Calculated properties

Within r2SCAN+D4, S3Se [Im-3m] is found to have an energy of formation of 0.47 eV/atom. Within DFT (PBEsol), B2 RhAl [Pm-3m] (remark: doubtful: it includes the strain energy of another functional's geometry) is found to have an energy of formation of -1.07 eV/atom. In the lab, RhAl (Pm-3m) shows a formation enthalpy of -212.7 kJ/mol (powder, direct synthesis calorimetry).